Calculated properties

Experimentally, unstrained C6F4I2 (P21/c) has a volume of 17.39 Å³/atom (180 K, diffraction). HSE06+D3 predicts that C6F4I2 [P21/c] (under biaxial strain of -1% in the (001) plane) has a cell volume per atom of 18.6 Å³ per atom. LC-ωPBE gives Na2HPSe4 [P1] (fixed Cu2HPSe4 cell) a calculated smallest valence-to-conduction band gap at the same k-point of 7.474 eV.